Calculated properties

According to PBE, a (001)-oriented surface of Co₂GeS₂Se (P2₁, #4) (11.1 Å thick layer) has a valence band maximum below the vacuum level of 5.08 eV.
At the PBEsol level, Zn substituting for Mg in spinel MgRh2O4 (Fd-3m) (1 in 4) shows a computed widest band gap in the vicinity of the Fermi level of 0.743 eV and a computed occupied-unoccupied gap of 0.743 eV.
At the GLLB-SC level, Sn2SSe (Amm2) shows a computed direct band gap of 1.169 eV.
At the SevenNet-0 (machine-learned potential) level, SiGe (R-3m, #166) shows a V/N of 21.8 Å³ per atom.
Experiment gives YPt (Pnma) a formation enthalpy of -208 kJ/mol (powder, direct synthesis calorimetry at 1473 K). At the PET-MAD-S 1.6 (machine-learned potential) level, FeB-type YPt (Pnma) shows a formation enthalpy of -1.36 eV/atom.
In the lab, Si3N4 (phase not stated) shows a mean surface energy of 1.8 J/m² (powder, clean, not oxidised). At the PBEsol+D3(BJ) level, the (0001) surface of beta-Si3N4 (P63/m) (4.3 Å film) (remark: doubtful: it includes the strain energy of another functional's geometry) shows a surface energy γ of 3.53 J/m^2.
As measured, SnSe (Fm-3m) has a = 6.02 Å (halite, 298 K). As measured, SnSe (orthorhombic, Pnma) has a density of 6.179 g/cm³ (300 K). At the PBE level, rock-salt SnSe (Fm-3m, #225) shows a unit-cell edge length a of 6.057 angstrom, a mass density of 5.908 g/cm^3, a mean nearest-neighbor separation of 3.029 angstrom and a shortest nearest-neighbor distance of 3.029 angstrom.
Experimentally, NbN (phase not stated) has a work function of 3.92 eV. According to PBE, a (11-20)-oriented surface of WC-type NbN (4.4 Å thick layer) has a WF of 3.87 eV.
At the PBEsol level, a Ge atom occupying an As lattice site (Ge_As) (site 3 of 4) in gallium aluminum arsenide GaAl₅As₆ (Pmm2, #25) (1-in-24 replacement) shows a computed widest band gap in the vicinity of the Fermi level of 1.079 eV and a computed occupied-unoccupied gap of 0.000 eV.
According to PET-OMat-S+D3(BJ) (machine-learned potential), the indium gallium aluminum antimonide In₂GaAl₃Sb₆ (C2, #5) has a bulk modulus B of 47 GPa.
At the PBE level, a sheet of GeTe shows a unit-cell edge length a of 4.245 angstrom, a mean nearest-neighbor separation of 2.732 angstrom, a thickness t measured between outermost atomic centres of 3.034 angstrom and an average nearest-neighbor distance around Te (CN = 3) of 2.832 angstrom.
According to PBEsol, a (11-20)-oriented surface of CSi₂ (P3m1, #156) (4.8 Å thick layer) has an average DOS within approximately ±0.2 eV of the Fermi level of 0.372 states/eV per atom.
At the PBE level, the Au-Cu-Sn-Bi compound AuCuSnBi (P3m1, #156) shows a unit-cell edge length a of 4.441 angstrom, a c-axis length of 5.384 angstrom, a mass density of 10.62 g/cm^3, a mean nearest-neighbor separation of 2.739 angstrom and a shortest nearest-neighbor distance of 2.633 angstrom.
At the r2SCAN level, Te substituting for P in Zn2PBr (P3m1) (1 in 9) shows a substitutional energy of 0.62 eV.
According to LDA, the (010) surface of ScInN2 (Pmmn) (4.5 Å film) has an electron affinity (EA) of 2.99 eV.
At the SevenNet-0+D3(BJ) (machine-learned potential) level, BiSbSeTe₂ (R3m, #160) shows a polycrystalline shear modulus in the Voigt-Reuss-Hill approximation of 11.88 GPa, a Hill Young's modulus E_H of 32.46 GPa, an elastic stiffness coefficient c11 of 60.14 GPa, an elastic stiffness coefficient c12 of 30.64 GPa, an elastic stiffness coefficient c13 of 32.52 GPa and an elastic stiffness coefficient c33 of 51.60 GPa.
At the PBE+D3(BJ) level, a neutral Al vacancy (site 1 of 3) in Ga5Al3Se6S2 (P3m1) (48-atom cell) shows an average nearest-neighbor outward relaxation at the defect site of 0.031 angstrom and a maximum host-atom displacement of 0.767 angstrom.
At the PBE level, a Ga atom occupying a Si lattice site (Ga_Si) in Ge₂SiC (R3m, #160) (1-in-7 replacement) (remark: doubtful: it includes the strain energy of another functional's geometry) shows a substitutional energy of 0.27 eV.
At the PBEsol level, P substituting for Se (6-fold site) in Bi2Se (P-3m1) (1 in 12) shows a unit-cell edge length a of 4.171 angstrom, a c-axis length of 23.66 angstrom, an avg. dopant–NN distance (6 neighbors) of 2.936 angstrom and a change in average atomic volume of -1.305 %.
According to PBE, W substituting for Ti in TiHfCN (P4/mmm) (1 in 8) has a unit-cell edge length a of 3.134 angstrom, a c-axis length of 4.504 angstrom, an avg. dopant–NN distance (6 neighbors) of 2.238 angstrom and a change in average atomic volume of -0.033 %.
At the rev-vdW-DF2 level, a neutral Nb vacancy defect (v_Nb) in hafnium tantalum niobium carbide HfTaNbC₃ (P3m1, #156) (24-atom host supercell, chemical potentials taken from the elemental phases) (remark: doubtful: it includes the strain energy of another functional's geometry) shows a ΔE_f of 5.92 eV.
According to PBEsol, a Ge atom occupying a Si lattice site (Ge_Si) (9-fold site) in alpha-Ta₅Si₃ (I4/mcm, #140) (16.7% Ge doping) has an average DOS within approximately ±0.4 eV of the Fermi level of 0.379 states/eV per atom.
According to PBEsol+D3(BJ)+U, Zn₃SSe₂ (P3m1, #156) has a computed widest band gap in the vicinity of the Fermi level of 1.741 eV and a computed occupied-unoccupied gap of 1.741 eV.
At the MACE-MPA-0 (machine-learned potential) level, a neutral As vacancy defect (v_As) in InGaNAs (P3m1, #156) (36-atom host supercell, chemical potentials taken from the elemental phases) shows a ΔE_f of 1.85 eV.
According to PBEsol, a slab model of the (001) surface of barium platinum silicide BaPtSi (thickness ≈ 10 Å, indices referred to the ordered cell, Ga substituted for the outermost Pt) has an average DOS within approximately ±0.2 eV of the Fermi level of 0.434 states/eV per atom.
According to PBEsol, a neutral Zn vacancy defect (v_Zn) in magnesium cadmium zinc sulfide MgCd₂ZnS₄ (P3m1, #156) (+0.5% biaxial strain in the (0001) plane, 32-atom supercell) (remark: doubtful: the moment doesn't fit the electron count, so bands are partly filled on this k-mesh) has a total spin moment per cell of 1.561 μ_B and a maximum local spin moment of 0.258 μ_B.
At the PBE+D3(BJ) level, WHf3S5Se3 (Pm) shows a mass density of 7.267 g/cm^3, a mean nearest-neighbor separation of 2.526 angstrom, a unit-cell edge length a of 6.033 angstrom, a unit-cell parameter b of 3.447 angstrom, a c-axis length of 12.27 angstrom and a β (conventional cell) of 91.29 degrees.
At the HSE06 level, the (100) surface of B3NP2 (Imm2) (6.0 Å film) shows a computed band gap E_g of 1.85 eV.
At the WC level, a (110)-oriented surface of Au-Cu-In compound Au₃CuIn₂ (P4mm, #99) (5.0 Å thick layer) shows a WF of 4.61 eV.
According to r2SCAN, a (010)-oriented surface of GeSiC (C2/m, #12) (5.1 Å thick layer) has an average DOS within approximately ±0.2 eV of the Fermi level of 0.396 states/eV per atom.
According to LDA, B substituting for F in Ag2F (P-3m1) (1 in 9) has a unit-cell edge length a of 2.908 angstrom, a c-axis length of 5.623 angstrom, an avg. dopant–NN distance (6 neighbors) of 2.288 angstrom and a change in average atomic volume of 0.242 %.
At the MACE-MPA-0 (machine-learned potential) level, the zirconium titanium niobium nitride ZrTiNbN₃ (Imm2, #44) shows a V/N of 11.0 Å³ per atom.